crystal & symmetry & system & observed & method & remark & calculated band gap [eV] \\
\hline
cubic Co2NiAl & Fm-3m, no. 225 & +0.8% uniaxial deformation along [111] & - & PBEsol+DMFT & - & 0.0 \\
CrVO4-type GaPO4 & Cmcm, no. 63 & - & GaPO4 (P3121): band gap = 7.1 eV & DD-RSH-CAM & - & 7.5 \\
monoclinic KrF3 & P21/c, no. 14 & at 1.5 gigapascals & - & rVV10 & - & 2.1 \\
triclinic ZnGa2S2TeSe & P1, no. 1 & - & - & rMS-RPBEl & - & 1.8 \\
Hf4CoP & P4/mcc & -0.75% uniaxial strain along [001] & - & r²SCAN & - & 0.0 \\
cubic ZrFeCo4 & F-43m, no. 216 & - & - & r²SCAN & - & 0.0 \\
cubic Sr2PdAg & Fm-3m, no. 225 & - & - & GGA-PBEsol & - & 0.0 \\
rhombohedral RbCuF6 & R-3, no. 148 & cell parameters taken from CsCuF6 & - & B1WC & - & 2.4 \\
monoclinic Ge6S3Se2Te & Cm, no. 8 & biaxially strained by +2.4% in the (001) plane, cell otherwise fixed & - & HSE & - & 0.6 \\
monoclinic PS3F & Pc, no. 7 & - & - & HSE06+D3 & - & 3.4 \\
monoclinic MgCdSe2 & C2/m, no. 12 & - & - & LAK & - & 1.0 \\
tetragonal Ca3ScAu4 & P4/mmm, no. 123 & biaxially strained by -4.5% in the (001) plane, cell otherwise fixed & - & r²SCAN & - & 0.0 \\
orthorhombic BaIrO2 & Cmcm, no. 63 & biaxially strained by +2% in the (010) plane, cell otherwise fixed & - & rVV10+SOC & - & 0.0 \\
alpha-AgGaO2 & R-3m, no. 166 & - & band gap = 2.4 eV (α) & TASK & - & 1.7 \\
alpha-CO & P213 & - & - & LDA & - & 5.7 \\
orthorhombic OF2 & Pnma, no. 62 & - & - & LDA & - & 2.2 \\
tetragonal NaAgGa2Te4 & I-42m, no. 121 & - & - & HSE & - & 0.9 \\
orthorhombic Mg2Cd3AgCu2 & C222, no. 21 & - & - & HSE & - & 0.0 \\
monoclinic Fe3Co6Ni2Pd4 & Cm, no. 8 & Cm-ordered, unlike-pair fraction 67% & - & HSEsol & - & 0.0 \\
orthorhombic Ni3Ag3Ga2 & Pmmm, no. 47 & - & - & SOGGA11 & - & 0.0 \\
trigonal Hf2ZrSn2S10 & P-3m1, no. 164 & cell parameters taken from Hf2ZrSn2Se10 & - & r²SCAN & - & 1.4 \\
trigonal GaBN2 & P3m1, no. 156 & - & - & evGW0@r2SCAN & - & 5.2 \\
rhombohedral IrNi2AgO6 & R3, no. 146 & - & - & r²SCAN & doubtful & 0.0 \\
tetragonal Zr3Pt4As4 & I-42m, no. 121 & cell parameters taken from Zr3Pt4Sb4 & - & HISS & - & 0.9 \\
monoclinic Pd4CoIr7 & C2, no. 5 & - & - & GGA-PBEsol & - & 0.0 \\
rhombohedral Al2PAs & R3m, no. 160 & - & - & HSE & - & 2.1 \\
orthorhombic TiNbNi2Cu & Ama2, no. 40 & - & - & HSE & - & 0.0 \\
Hg6TeS3Se2 & - & sheet, +2.4% biaxial strain in its plane & - & HSE06@PBE & - & 1.1 \\
rhombohedral Zr4CrN5 & R-3m, no. 166 & +3.6% uniaxial deformation along [0001] & - & WC & - & 0.0 \\
cubic MoRhCu4 & F-43m, no. 216 & - & - & r²SCAN & - & 0.0 \\
In4AlSb5 & R-3m & - & - & HSE & - & 0.0 \\
trigonal Ge2Bi2S5 & P-3m1, no. 164 & biaxially strained by +2.4% in the (0001) plane & - & HSE & - & 0.8 \\